{"formula": "PdRb2Se2", "sg": "#71", "xc": "r2SCAN", "direction-averaged optical dielectric constant": 5.667, "directionally averaged long-wavelength refractive index": 2.380}
{"formula": "AlPS2TeSe", "sg": "P1", "case": "1 + 1 superlattice", "xc": "r2SCAN", "direction-averaged optical dielectric constant": 5.894, "directionally averaged long-wavelength refractive index": 2.428}
{"formula": "AgScBaSe3", "sg": "#63", "xc": "PBEsol", "remark": "doubtful", "direction-averaged optical dielectric constant": 8.953, "directionally averaged long-wavelength refractive index": 2.992}
{"formula": "CdMg3SSeTe2", "sg": "#8", "case": "at 3 gigapascals", "xc": "r²SCAN+D3(BJ)", "direction-averaged optical dielectric constant": 5.065, "directionally averaged long-wavelength refractive index": 2.251}
{"formula": "AuAs3O8", "sg": "C2/m", "xc": "PBEsol", "remark": "doubtful", "direction-averaged optical dielectric constant": 4.410, "directionally averaged long-wavelength refractive index": 2.100}
{"formula": "M'-type lutetium tantalate", "xc": "r²SCAN+D3(BJ)", "direction-averaged optical dielectric constant": 4.423, "directionally averaged long-wavelength refractive index": 2.103, "observed": "electronic permittivity 4.18 (M'-type fergusonite, P2/a, ceramic, 300 K, infrared reflectivity fit)"}
{"formula": "ZrK2H6", "sg": "#189", "xc": "HLE16", "direction-averaged optical dielectric constant": 3.450, "directionally averaged long-wavelength refractive index": 1.857, "birefringence Δn (n_e − n_o)": 0.294}
{"formula": "Al2SiS", "sg": "#122", "xc": "PBEsol", "direction-averaged optical dielectric constant": 10.29, "directionally averaged long-wavelength refractive index": 3.208}
{"formula": "diamond (carbon)", "xc": "PBEsol", "direction-averaged optical dielectric constant": 5.795, "directionally averaged long-wavelength refractive index": 2.407, "birefringence Δn (n_e − n_o)": 0.000, "observed": "electronic permittivity 5.76 (diamond), refractive index 2.418 (diamond, at 589 nm, 298 K); C (graphite, P63/mmc): size of the birefringence 0.5 (single crystal)"}
{"formula": "Be2Cd2S3Te", "sg": "R3m", "xc": "PBEsol", "remark": "doubtful", "direction-averaged optical dielectric constant": 6.498, "directionally averaged long-wavelength refractive index": 2.549}
{"formula": "Ga2GeTe", "sg": "I-42d", "xc": "r2SCAN", "remark": "doubtful", "direction-averaged optical dielectric constant": 13.82, "directionally averaged long-wavelength refractive index": 3.718}
{"formula": "Zn3Mg2STe4", "sg": "#160", "xc": "r²SCAN+D3(BJ)-ATM", "direction-averaged optical dielectric constant": 6.359, "directionally averaged long-wavelength refractive index": 2.522}
{"formula": "CsKNb2O6", "sg": "R3m", "xc": "PBEsol", "direction-averaged optical dielectric constant": 5.234, "directionally averaged long-wavelength refractive index": 2.288, "birefringence Δn (n_e − n_o)": -0.148}
{"formula": "alpha-Zn2V2O7", "sg": "C2/c", "case": "+3% biaxial strain in the (001) plane", "xc": "r²SCAN+D3(BJ)-ATM", "direction-averaged optical dielectric constant": 4.037, "directionally averaged long-wavelength refractive index": 2.009}
{"formula": "BaSrZr2O6", "sg": "Imm2", "xc": "HLE16", "direction-averaged optical dielectric constant": 4.356, "directionally averaged long-wavelength refractive index": 2.087}
{"formula": "GaKH2", "sg": "#63", "xc": "PBEsol", "remark": "doubtful", "direction-averaged optical dielectric constant": 5.916, "directionally averaged long-wavelength refractive index": 2.432}